{"compound": "LaPrF6", "space_group": "P321", "method": "hybrid DFT (HSE06)", "remark": "4f levels left out", "calculated band gap E_g [eV]": 9.9}
{"compound": "ordered Mg₀.₂Cd₀.₈O", "space_group": "No. 82", "method": "hybrid DFT (HSE06)", "electron Fermi-surface complexity factor calculated with the HSE06 hybrid functional": 0.9, "HSE06 conduction-band effective mass in the light-mass direction [m₀]": 0.23, "m_e* (HSE06, heaviest direction) [m₀]": 0.24, "assured electron Fermi-surface complexity factor N_v*K* at the HSE06 level": 0.9, "assured HSE06 electron DOS effective mass [m₀]": 0.23}
{"compound": "InSiO₆As", "space_group": "No. 5", "method": "hybrid DFT (HSE06)", "calculated band gap E_g [eV]": 4.8}
{"compound": "GaCuBaK₂Si₃", "space_group": "No. 31", "method": "r²SCANh", "calculated band gap E_g [eV]": 0.9}
{"compound": "Sb₄Te₃Se₆", "space_group": "No. 164", "system": "(022̄3) facet", "method": "r²SCAN+rVV10", "γ_surf [J/m^2]": 0.3}
{"compound": "ordered TiGa₀.₅Al₀.₅", "space_group": "No. 225", "method": "DFT (r2SCAN)", "E_f [eV atom⁻¹]": -0.3}
{"compound": "rock-salt ThGe", "experiment": "volume 27.63 Å³/atom (diffraction)", "method": "r²SCANh", "average volume per atom [Å3/atom]": 28}
{"compound": "AlNiTa", "space_group": "No. 216", "system": "neutral Al vacancy, Al-rich growth conditions", "method": "DFT (r2SCAN)", "defect formation enthalpy ΔH_f [eV]": 4.8}
{"compound": "MgCs₂Br₂Cl₂", "space_group": "No. 139", "method": "r²SCAN+rVV10", "average volume per atom [Å3/atom]": 34}
{"compound": "TaAsO5", "space_group": "Ama2", "method": "DFT (r2SCAN)", "calculated minimum direct band gap [eV]": 4.01}
{"compound": "In₃Ni₆RbSb₂", "space_group": "No. 164", "method": "r²SCAN+rVV10", "E_f [eV atom⁻¹]": -0.2}
{"compound": "Zn₄Ni₁₂N₃", "space_group": "No. 229", "method": "DFT (r2SCAN)", "modulus of elasticity in shear [GPa]": 70, "Young's modulus [GPa]": 190}
{"compound": "HfBi₄PbSr₁₀O₂₄", "space_group": "No. 2", "system": "Na on the Sr site", "method": "r²SCAN, against HSE06's band edges", "E_C − E_D [eV]": 1.32, "acceptor transition level relative to the valence band maximum [eV]": 1.02, "depth of the defect's deepest level from the nearer band edge [eV]": 1.02}
{"compound": "DyAuS2", "space_group": "R-3m", "method": "hybrid DFT (HSE06)", "remark": "with spin-orbit coupling", "energy above the convex hull of competing phases [meV/atom]": 31}
{"compound": "Al₈LaSr₃", "space_group": "No. 25", "method": "DFT (r2SCAN)", "remark": "the magnetic order is undecided", "largest atomic magnetic moment [μ_B]": 0.11, "μ_0M [T]": 0.03, "unsigned degree of spin polarisation at E_F [%]": 42}
{"compound": "TcYN₂", "space_group": "No. 62", "method": "DFT (r2SCAN)", "theoretical density [g cm⁻³]": 7.59, "energy above the convex hull of competing phases [meV/atom]": -4, "E_coh per atom [eV atom⁻¹]": 6.05, "DOS at E_F [per eV per atom]": 0.16}
{"compound": "Ta₂CS₂", "space_group": "No. 156", "method": "r²SCAN+rVV10", "modulus of elasticity in shear [GPa]": 58, "Young's modulus [GPa]": 140}
{"compound": "CsKSH₂Se", "space_group": "No. 11", "method": "r²SCAN+rVV10", "modulus of elasticity in shear [GPa]": 5, "Young's modulus [GPa]": 14}
{"compound": "Nb₁₂KC₈Se₈", "space_group": "No. 156", "method": "DFT (r2SCAN)", "E_f [eV atom⁻¹]": -0.8}
{"compound": "MgTiO2", "space_group": "P63/mmc", "system": "(20-21) surface", "method": "DFT (r2SCAN)", "remark": "may be polar", "γ_surf [J/m^2]": 1.7}
{"compound": "Pd₅Se₄", "space_group": "No. 14", "method": "DFT (r2SCAN)", "theoretical density [g cm⁻³]": 8.27, "energy above the convex hull of competing phases [meV/atom]": 32, "DOS at E_F [per eV per atom]": 0.40}
{"compound": "Ti₃Mg₄O₁₀", "space_group": "No. 5", "method": "hybrid DFT (HSE06)", "net spin moment [μB per atom]": 0.0}
{"compound": "Ti2Hg2N", "space_group": "R-3m", "method": "DFT (r2SCAN)", "net spin moment [μB per atom]": 0.0}
{"compound": "InAuMg", "space_group": "No. 216", "system": "(111) facet", "method": "DFT-PBEsol", "γ_surf [J/m^2]": 0.8}
{"compound": "SiO₂", "space_group": "No. 191", "experiment": "SiO2 (amorphous, fused quartz): density 2200 kg/m³ (298 K); SiO2 (quartz, P3121): cohesive energy 434 kcal/mol", "method": "DFT (r2SCAN)", "theoretical density [g cm⁻³]": 2.10, "energy above the convex hull of competing phases [meV/atom]": 32, "E_coh per atom [eV atom⁻¹]": 6.44}
{"compound": "ordered In₀.₅Al₀.₅Sb", "space_group": "No. 122", "system": "start: r²SCAN", "method": "G0W0 from r²SCAN", "smallest direct energy gap from single-shot GW with r²SCAN orbitals and eigenvalues [eV]": 1.40, "r2SCAN-based G0W0 direct–fundamental gap difference [eV]": 0.00}
{"compound": "In₂Li₂TeSe₃", "space_group": "No. 6", "method": "r²SCAN+rVV10", "calculated band gap E_g [eV]": 0.4}
{"compound": "TeO₃", "space_group": "No. 227", "method": "the study of doping limits (r²SCAN, against HSE06's band edges)", "p-type doping limit relative to the valence band maximum [eV]": 0.99, "E_C − E_F at the n-type doping limit [eV]": -2.99}
{"compound": "GaInLi₂Si₂Te₂Se₆", "space_group": "No. 1", "method": "r²SCAN+rVV10", "theoretical density [g cm⁻³]": 4.33, "energy above the convex hull of competing phases [meV/atom]": 25, "E_coh per atom [eV atom⁻¹]": 3.55}
{"compound": "ordered WSe₀.₅S₁.₅", "space_group": "No. 160", "method": "r²SCAN+rVV10", "net spin moment [μB per atom]": 0.0}
{"compound": "hcp Cd", "space_group": "No. 194", "system": "(101̄2) facet", "experiment": "Cd (phase not stated): mean surface energy 0.67 J/m² (573 K)", "method": "r²SCAN+rVV10", "remark": "perhaps lowered by a distortion", "γ_surf [J/m^2]": 0.7}
{"compound": "BeLa₃N₃", "space_group": "No. 123", "method": "DFT (r2SCAN)", "net spin moment [μB per atom]": 0.0}